compound  symmetry  method  remark  volume [Å^3/atom]  experiment
HoIr2  Fd-3m  SCAN  -  17  volume 17.60 Å³/atom (diffraction)
Hg3AsS4Cl  P63mc  PBE  -  27  -
zinc monoarsenide  Pbca  OFR2  -  19  volume 19.49 Å³/atom (300 K, diffraction)
K2CuNbS4  Fddd  r²SCAN-L  -  26  volume 26.50 Å³/atom (diffraction)
beryllium silicate  R-3  RPBE  -  9  volume 8.85 Å³/atom (diffraction)
Na2CdGe2S6  Cc  MS2  -  24  volume 23.93 Å³/atom (293 K, diffraction)
brannerite-type magnesium metavanadate  C2/m  PBE  it relaxed far from the starting structure  14  volume 11.28 Å³/atom (diffraction)
Cs5P5Se12  P-4  vdW-DF3-opt2  -  32  volume 33.46 Å³/atom (292 K, diffraction)
Magnéli phase tetratitanium heptoxide  -  PBE  -  11  volume 10.56 Å³/atom (diffraction)
marcasite-type FeSe2  Pnnm  vdW-DF3-opt2  -  16  volume 16.48 Å³/atom (50 K, diffraction)
manganosite (manganese(II) oxide)  -  PBE  -  11  volume 10.99 Å³/atom (diffraction)
NbN  Fm-3m  r²SCAN+D4  -  11  volume 10.57 Å³/atom (diffraction)
hematite (ferric oxide)  -  LDA  -  8  volume 10.09 Å³/atom (diffraction)
GdAg2  I4/mmm  BEEF-vdW  -  23  volume 21.84 Å³/atom (diffraction)
D022 titanium trialuminide  I4/mmm  HSE06  -  16  -
LuNiC2  Amm2  rVV10  -  12  -
Ba3P3O10Cl  Pca21  rVV10  -  17  volume 16.64 Å³/atom (293 K, diffraction)
lawrencite (FeCl2)  R-3m  BLYP  it relaxed far from the starting structure  40  volume 21.91 Å³/atom (diffraction)
magnesium aluminate spinel  -  PBEsol, at 300 K with vibrations, on the crystal relaxed again in that  -  10  volume 9.87 Å³/atom (diffraction)
iridium disulfide  Pnma  PET-OMat (a learned potential that was trained on PBE), at its own relaxed structure and not DFT's  -  17  volume 16.54 Å³/atom (diffraction)
scheelite-type lead tungstate  I41/a  r2SCAN  -  15  volume 15.04 Å³/atom (290 K, diffraction)
zircon-type LuVO4  I41/amd  PBE+U  -  13  volume 12.80 Å³/atom (298 K, diffraction)
MnNi  P4/mmm  PET-OMATPES (a learned potential that was trained on r²SCAN), at its own relaxed structure and not DFT's  in space group Pm-3m  12  volume 11.89 Å³/atom (diffraction)
tetragonal strontium molybdate  -  SCAN  -  14  volume 14.64 Å³/atom (298 K, diffraction)
alpha-ZrSi  Pnma  MS2  -  18  volume 17.41 Å³/atom (diffraction)
gadolinium monosilicide  Pnma  r2SCAN  -  22  volume 22.12 Å³/atom (diffraction)
UAl3  Pm-3m  BLYP  -  21  volume 19.23 Å³/atom (diffraction)
L21-Ni2TiAl  -  r²SCAN+D3  -  12  -
SrGe2  P-3m1  r²SCANh  -  25  volume 25.11 Å³/atom (diffraction)
NaV2O4  C2/c  r2SCAN  -  12  volume 11.58 Å³/atom (293 K, diffraction)
spinel mercury indium sulfide  -  PBE0  -  23  volume 22.57 Å³/atom (diffraction)
lanthanum copper oxyselenide  P4/nmm  revPBE+D3  -  17  volume 18.19 Å³/atom (diffraction)